Formula, Symmetry, Case, Functional, Result, experiment
galena (PbS), Fm-3m, -, PBE+D3, isotropic shear modulus 32.3 GPa; isotropic Young's modulus 81.6 GPa; isotropic Poisson's ratio 0.264; elastic constant C11 145 GPa; elastic constant C12 14.2 GPa; elastic constant C13 14.2 GPa, "shear modulus 33 GPa (cubic, polycrystal, 293 K), Young's modulus 70.2 GPa (300 K, ultrasonic pulse-echo), Poisson's ratio 0.28 (300 K, ultrasonic pulse-echo), C11 126.1 GPa (rock salt, 300 K), C12 28.9 GPa (galena, 298 K)"
C16 Zr2Ni, "I4/mcm, tetragonal", -, vdW-DF-cx, bulk modulus 129 GPa, "bulk modulus 119 GPa (CuAl2 (C16) type, extrapolated to 0 K)"
V2GeC, "P63/mmc, hexagonal", -, vdW-DF2, volume 12.8 Å³ per atom, -
tetragonal SrMoO4, -, -, r2SCAN+D3, longitudinal speed of sound 5.14 km/s; transverse speed of sound 2.79 km/s; Debye temperature 378 K, "longitudinal speed of sound 5.106 km/s (298 K, Hill average from single-crystal elastic constants, ultrasonic pulse), transverse speed of sound 2.712 km/s (Hill average from single-crystal elastic constants, ultrasonic pulse), Debye temperature 373 K (calorimetric, relaxation calorimetry)"
Ba4Ge3S9Cl2, "P63, hexagonal", -, hybrid DFT (HSE06), calculated least direct gap 3.93 eV, band gap 2.91 eV (hexagonal)
BaZnP2O7, "P-1, triclinic", -, revPBE+D3, static permittivity 9.8, -
huanzalaite (MgWO4), -, -, r2SCAN+D4, static permittivity 13.2, "static permittivity 18 (298 K, eps22 component, 5-500 kHz)"
YFe3, R-3m, -, optB86b-vdW, lattice constant a 5.029 Å; lattice constant c 24.005 Å, "a = 5.133, c = 24.6 Å (PuNi3 type)"
Na2W2O7, "Cmce, orthorhombic", -, revPBE, electronic permittivity 3.06, -
alpha-Cr2O3, -, -, HSE06+D3, static permittivity 10.0, static permittivity 11.9
hexagonal Pd2Si, -, -, r2SCAN0, lattice constant a 6.415 Å; lattice constant c 3.487 Å, a = 6.493 Å (Fe2P type)
pyrophanite (MnTiO3), "R-3, rhombohedral", -, DFT (PBEsol), energy of formation -2.43 eV per atom, "formation enthalpy -1358.6 kJ/mol, or -2.8162 eV/atom (pyrophanite, 298.15 K)"
BiCdO2Cl, "P21/m, monoclinic", -, "HSE06, corrected for spin-orbit coupling", energy of formation -1.13 eV per atom, -
rock-salt SmTe, "Fm-3m, cubic", explicit 4f valence electrons, PBE+U, spin moment of Sm 5.92 μB, -
CuV2S4, "Fd-3m, cubic", -, r2SCAN+D4, volume 16.9 Å³ per atom, -
Ti2SnC MAX phase, P63/mmc, -, r2SCAN+D4, energy of formation -0.83 eV per atom, -